| Formula | Space group | System | Theory | Remark | Result | experimental value |
|---|---|---|---|---|---|---|
| trigonal NbSSe | No. 164 | ultrathin sheet, 1 layer | PBE+D3(BJ) | doubtful | work function 5.82 eV | - |
| NbWS2Se2 | - | ultrathin sheet, under +1.6% of biaxial strain in its plane | PBE | - | lattice constant a 3.395 Å; lattice constant b 5.893 Å; height between the outermost atoms 3.213 Å | - |
| tetragonal chromium niobium oxide (CrNbO4) | No. 119 | (100) slab, 7.7 Å film | LDA | - | electron affinity 4.96 eV | - |
| monoclinic magnesium cadmium zinc oxide (MgCdZn4O6) | No. 8 | - | PBE | - | calculated widest gap near the Fermi level 0.812 eV; calculated gap between filled and empty levels 0.812 eV | - |
| rhombohedral Sn2AsI (11-20) | No. 166 | 4.2 Å film | RPBE | doubtful: it includes the strain energy of another functional's geometry | surface energy 0.10 J/m² | - |
| cubic lanthanum oxide (LaO) | No. 225 | (110) slab, 5.4 Å film | SevenNet-l3i5 (machine-learned potential) | - | surface energy 0.86 J/m² | - |
| tetragonal In (100) | No. 139 | 10.1 Å film | PBEsol | - | surface energy 0.50 J/m² | In (I4/mmm): mean surface energy = 0.63 J/m² (generally measured just below the melting point) |
| Ti12Si12C23As | P3m1 | - | PBEsol | doubtful: the moment doesn't fit the electron count, so bands are partly filled on this k-mesh | largest spin moment on one atom 0.083 μB | - |
| rhombohedral InAlNSb | No. 160 | - | PBE | - | density of states within about 0.4 eV of the Fermi level 0.248 states/eV per atom | - |
| RbH2ZnOI3 | Cc | - | LDA | - | electron effective mass 0.29 electron masses | - |
| Mg3ZnSe4 | P-43m | - | mBJ | - | calculated band gap 3.60 eV | - |
| cubic Si7Ge | No. 215 | - | PET-OMat-S (machine-learned potential) | - | transverse speed of sound in a polycrystal 4.677 km/s; elastic Debye temperature 560.1 K | - |
| monoclinic SnCSi4 | No. 13 | - | PET-OMat-S (machine-learned potential) | - | bulk modulus 94 GPa | - |
| monoclinic K2PbSiTe4 (010) | No. 12 | 8.4 Å film | PBE | - | ionization energy 4.48 eV | - |
| tetragonal strontium silver aluminum antimonide (SrAg2AlSb) | No. 107 | - | LDA | - | lattice constant a 4.433 Å; lattice constant c 11.28 Å; density 6.776 g/cm³; mean distance to the nearest neighbour 2.744 Å; shortest distance between two atoms 2.566 Å | - |
| tetragonal indium gallium phosphide (In2GaP3) | No. 119 | (100) slab, 4.1 Å film | HSE06@PBE | - | ionization energy 5.80 eV | - |
| monoclinic ZrSnS2Se2 | No. 6 | ultrathin sheet, 3 layers | PBEsol | doubtful | work function 6.04 eV | - |
| hexagonal Ga3NO3 (0001) | No. 176 | 7.8 Å film | PBEsol | - | electron affinity 4.65 eV | - |
| willemite-II Si3N4 | - | C_N, 1 in 16 | PBEsol | - | lattice constant a 6.483 Å; mean distance from the doped site to its 3 nearest neighbours 1.823 Å; change in volume per atom 1.182 % | - |
| monoclinic hafnium zirconium sulfide (HfZrS4) | No. 12 | - | HSE06@PBE | - | calculated smallest direct gap 1.914 eV | - |
| tetragonal hafnium silicide (Hf2Si) | No. 140 | - | r2SCAN | - | density of states within about 0.2 eV of the Fermi level 0.347 states/eV per atom | - |
| monoclinic NaLiGe2Ta2O10 | No. 5 | - | r2SCAN | - | electron effective mass 0.69 electron masses | - |
| Cs3OCl | P63/mmc | - | LDA | - | formation energy -1.83 eV per atom | - |
| tetragonal strontium gallium tantalum oxide (Sr2GaTaO6) | No. 87 | - | PBEsol | - | volume 12.2 Å³ per atom | volume = 12.27 Å³/atom (298 K, diffraction) |